Simulation summary

## tetragonal InHF2 in P4/mmm, +1.5% biaxial strain in the (001) plane
HSE06@PBE results
computed E_g^dir: 3.591 eV

## HgZnSSe in R3m, +3% biaxial strain in the (0001) plane
r2SCAN0 results
computed E_g^dir: 1.566 eV

## tetragonal Ba2CaTeO6 in I4/m
HSE06 results
computed E_g^dir: 4.805 eV

## monoclinic Rb2O6BrCl in Cm, on the lattice of Cs2O6BrCl
PBE0@PBE results
computed E_g^dir: 6.531 eV

## NaTaS3 in Cc, at 2 GPa
PBE0@PBE results
computed E_g^dir: 1.428 eV

## BiSbTe3, nanosheet
HSE06@PBE results
computed E_g^dir: 1.432 eV

## MgGeN2 in R-3m
HSE06@PBE results
computed E_g^dir: 4.109 eV
expt.: MgGeN2 (Pna21): band gap = 4.28 eV (film, optical transmittance)

## tetragonal ordered Hf0.5Zr0.5O2 in P-4m2, at 3 GPa
PBE0@PBE results
computed E_g^dir: 7.131 eV

## ordered W0.5Mo0.5Se2, nanosheet, +2.25% uniaxial strain along a shortest lattice vector
revPBE results
computed E_g^dir: 1.493 eV

## SnO in Cmc21
PBE+D3(BJ) results
computed E_g^dir: 1.549 eV
expt.: SnO (P4/nmm): smallest direct gap = 2.27 eV

## Sr2SbNbO6 in Pmm2
PBEsol results
computed E_g^dir: 1.301 eV

## hexagonal AgCl in P63/mmc
LDA results
computed E_g^dir: 1.086 eV
expt.: AgCl (phase not stated): smallest direct gap = 5.46 eV (4.2 K, exciton peak plus binding energy, optical absorption)

## rhombohedral ZnSiO3 in R32, -1% uniaxial strain along [0001]
PBE+D3 results
computed E_g^dir: 3.714 eV

## tetragonal Ba3ZrSn2O9 in P4/mmm
PBE0@PBE results
computed E_g^dir: 3.820 eV

## tetragonal ZrGeO4 in I-4m2
LDA results
computed E_g^dir: 3.554 eV

## trigonal Ge3N4 in P31c
LDA results
computed E_g^dir: 2.327 eV